formula & symmetry & case & functional & remark & result & experimental value \\
\hline
SiO$_{2}$ & No. 56 & +1% biaxial strain in the (100) plane & HSE06@PBE & - & calculated energy gap 7.5 eV & unstrained SiO2 (phase not stated): band gap = 9.0 eV (indirect) \\
PdTe2 & P-3m1 & +2% uniaxial strain along [1-100] & DFT (PBEsol) & - & atomic volume 24 Å^3/atom & unstrained PdTe2 (P-3m1): volume = 23.90 Å³/atom (113 K, diffraction) \\
Pb$_{2}$BiNbO$_{6}$ & No. 38 & +2% uniaxial strain along [001] & DFT (PBE) & - & E(ε) − E(0) 0.033 meV/atom; σ (uniaxial, tension positive) 0.267 GPa & - \\
Pb$_{2}$SnTiO$_{6}$ & No. 99 & - & DFT (PBE) & - & conduction-band effective mass 0.54 m₀ & - \\
Al$_{3}$P$_{2}$As & No. 156 & +0.75% uniaxial strain along [0001] & SevenNet-0 (machine-learned potential) & - & E(ε) − E(0) 0.446 meV/atom; σ (uniaxial, tension positive) 0.877 GPa & - \\
InAlO$_{3}$ & No. 140 & - & DFT (PBE) & doubtful & orientationally averaged effective hole mass (harmonic average) 2.349 m₀ & - \\
Zn$_{2}$PCl & No. 156 & +1.5% biaxial strain in the (0001) plane & hybrid DFT (HSE06) & - & calculated smallest direct gap 0.482 eV & - \\
NiO & No. 166 & - & DFT (PBEsol) & - & atomic volume 9 Å^3/atom & NiO (Fm-3m): volume = 9.11 Å³/atom (diffraction) \\
NiPtSi$_{2}$ & No. 4 & at 12 GPa & DFT (PBEsol) & - & a-axis length 4.261 angstrom; b 4.952 angstrom; c-axis length 4.642 angstrom; mass density 10.51 g/cm^3; average nearest-neighbour interatomic distance 2.303 angstrom; avg. NN distance at the Pt site (13 neighbors) 2.690 angstrom & - \\
ScBN$_{2}$ & No. 123 & - & DFT (LDA) & - & compression modulus 229 GPa & - \\
PbAg2ZrTe4 & Cmm2 & - & SevenNet-l3i5 (machine-learned potential) & - & shear modulus (VRH average) 3.45 GPa; VRH-averaged elastic modulus E 9.46 GPa; ν$_{VRH}$ 0.373; longitudinal sound velocity v$_{l}$ (polycrystalline) 1.702 km s⁻¹; aggregate shear-wave velocity V$_{S}$ 0.767 km s⁻¹; Θ$_{D}$ (elastic) 77.76 K & - \\
BaSrTi2O6 & Amm2 & - & r2SCANh & - & calculated energy gap 3.1 eV & BaSrTi2O6 (alloy, Pm-3m): band gap = 3.46 eV (film, optical absorption edge) \\
InB$_{5}$N$_{3}$P$_{3}$ & No. 156 & - & DFT (LDA) & - & calculated energy gap 0.0 eV & - \\
ordered CuIn$_{0.5}$Al$_{0.5}$O$_{2}$ & No. 164 & -0.8% biaxial strain in the (0001) plane & SevenNet-0+D3(BJ) (machine-learned potential) & - & E(ε) − E(0) 0.973 meV/atom; mean in-plane stress σ$_{∥}$ (positive = tensile) -1.687 GPa & - \\
NiCu$_{2}$Zn & No. 123 & at 8 GPa & DFT (PBEsol) & - & DOS within ~0.2 eV of E$_{F}$ 0.274 states/eV per atom; mean Fermi speed 6.456 10⁵ m/s & - \\
ordered W$_{0.5}$Mo$_{0.5}$GeSi & No. 99 & - & DFT (r2SCAN) & - & atomic volume 14 Å^3/atom & - \\
hcp Ir & P63/mmc & -1% biaxial strain in the (0001) plane & GFN1-xTB (tight binding) & - & atomic volume 15 Å^3/atom & unstrained Ir (Fm-3m): volume = 14.15 Å³/atom (diffraction) \\
thortveitite-type In$_{2}$Ge$_{2}$O$_{7}$ & No. 12 & +1.5% biaxial strain in the (001) plane & DFT (PBEsol) & - & atomic volume 13 Å^3/atom & unstrained In2Ge2O7 (C2/m): volume = 12.54 Å³/atom (diffraction) \\
FeCu$_{2}$ & No. 225 & - & DFT (PBEsol) & - & atomic volume 14 Å^3/atom & - \\
Ba$_{2}$ZnMoO$_{6}$ & No. 225 & at 8 GPa & DFT (PBE) & - & average high-frequency dielectric constant 5.338; isotropically averaged refractive index n(λ → ∞) 2.310; refractive index difference n$_{e}$ − n$_{o}$ 0.000 & - \\
wurtzite InP & No. 186 & - & DFT (PBEsol) & - & second-order elastic constant C$_{33}$ 132.1 GPa; second-order elastic constant C$_{44}$ 26.66 GPa; ν$_{VRH}$ 0.295; Vickers hardness (empirical model) 4.858 GPa; longitudinal sound velocity v$_{l}$ (polycrystalline) 4.806 km s⁻¹; aggregate shear-wave velocity V$_{S}$ 2.592 km s⁻¹ & InP (F-43m): Poisson's ratio = 0.36, microindentation hardness = 4.1 GPa; InP (zincblende, F-43m): longitudinal speed of sound = 5.13 km/s (300 K), transverse speed of sound = 3.1 km/s (300 K) \\
Fe & No. 225 & - & DFT (PBEsol) & doubtful & second-order elastic constant C$_{44}$ 271.5 GPa; ν$_{VRH}$ 0.247; longitudinal sound velocity v$_{l}$ (polycrystalline) 7.867 km s⁻¹; aggregate shear-wave velocity V$_{S}$ 4.559 km s⁻¹; Θ$_{D}$ (elastic) 699.0 K & Fe (Im-3m): Poisson's ratio = 0.293 (293 K), longitudinal speed of sound = 5.85 km/s (polycrystal, 293 K), transverse speed of sound = 3.25 km/s (298 K, isotropic average from elastic moduli), Debye temperature = 477 K (compiled low-temperature limit) \\
Ge2Y2Te5 & P-3m1 & - & rev-vdW-DF2 & - & calculated energy gap 0.9 eV & - \\
SrGe$_{6}$N$_{8}$ & No. 44 & - & MACE-MPA-0 (machine-learned potential) & - & shear modulus (VRH average) 47.49 GPa; VRH-averaged elastic modulus E 119.5 GPa; ν$_{VRH}$ 0.258; longitudinal sound velocity v$_{l}$ (polycrystalline) 5.410 km s⁻¹; aggregate shear-wave velocity V$_{S}$ 3.088 km s⁻¹; Θ$_{D}$ (elastic) 422.6 K & - \\